DFT results

PBE+U predicts that CuCrNbO4 (space group C222_1) has a largest atomic spin magnetic moment of 3.670 μ_B.

HSE03 predicts that a sheet of CoC2N2S2 (+3% uniaxial strain in its plane, at right angles to a shortest lattice vector) has a magnetization M of 0.14 μB per atom.

DFT (PBEsol) predicts that CoCuSi2 (space group Pmc2_1) (+1% (001) biaxial strain) has a lattice constant a of 3.360 angstrom, a length of lattice vector b of 5.702 angstrom, a lattice parameter c of 5.132 angstrom, a volumetric mass density of 6.035 g/cc, an average nearest-neighbour interatomic distance of 2.280 angstrom and a shortest Si nearest-neighbour distance of 2.244 angstrom.

GLLB-SC gives ordered Sc0.25Al0.75N (space group C2/m) (in the unit cell of GaAl3N4) a hole eff. mass (directional harmonic avg.) of 0.571 m_e.

HSEsol predicts that epsilon-iron monosilicide (space group P2_13) has a theoretical lowest direct band-gap energy E_dir of 1.465 eV. When it is measured, the smallest direct gap is 0.08 eV (single crystal, 4.2 K, infrared reflectivity and THz spectroscopy).

PET-OMat-S (machine-learned potential) gives PbSi5N8 (space group Pm) a Hill-averaged shear modulus GH of 90.74 GPa, a Young's modulus (Voigt–Reuss–Hill average) of 226.3 GPa, a Poisson's ratio (Voigt–Reuss–Hill average) of 0.247, a longitudinal acoustic velocity (polycrystalline average) of 7.585 km/s, a transverse sound velocity vt of the polycrystalline aggregate of 4.396 km/s and an elastic Debye temperature θD of 641.5 K.

HSE06@PBE gives ordered Cd0.25Zn0.75S0.75Te0.125Se0.125 (space group Pm) (+2% (100) biaxial strain) a theoretical bandgap of 1.49 eV.

r2SCAN meta-GGA predicts that LuLaTa2O8 (space group P2) has a ΔHf of -3.57 eV atom⁻¹.

PET-OMAD-S (machine-learned potential) predicts that ordered RbCl0.8I0.2 (space group P4/mmm) (in the unit cell of Cs5Cl4I) (remark: without LO-TO splitting) has an ω_max(Γ) of 138 1/cm.

PET-MAD-S 1.6 (machine-learned potential) gives TiSiC2 (space group P3m1) a lowest optical-branch frequency at the BZ center (negative for an imaginary mode) of 236.1 1/cm.

WC gives PdCo2Ni (space group P4/mmm) (remark: doubtful: it includes the strain energy of another functional's geometry) a ΔHf of 0.08 eV atom⁻¹.

DFT-LDA gives a two-dimensional crystal of In5GaSe6 (under an in-plane biaxial strain of +2.4%) a ΔE vs. the undeformed cell of 9.102 meV atom⁻¹ and a mean in-plane 2D stress (positive = tensile) of 1.721 N/m.

MACE-MPA-0 (machine-learned potential) gives ZnNi2O4 (space group Imma) (-1.5% strain applied along the [100] axis) (remark: doubtful) a ΔE vs. the undeformed cell of -0.918 meV atom⁻¹ and an applied uniaxial stress (σ > 0 for tension) of 0.379 GPa.

PBE0@PBE predicts that zinc-blende ZnS (space group F-43m) has a theoretical bandgap of 3.90 eV. Experimentally, it has a band gap of 3.84 eV (β, zincblende).

DFT-LDA gives lithium tantalate (space group Pnma) (remark: doubtful: it includes the strain energy of another functional's geometry) a relative energy E_rel (reference: R3c structure) of 107.3 meV atom⁻¹.

PBE+U gives SrFe2Ge2O8 (space group P-3) an average volume per atom of 16.1 Å^3/atom.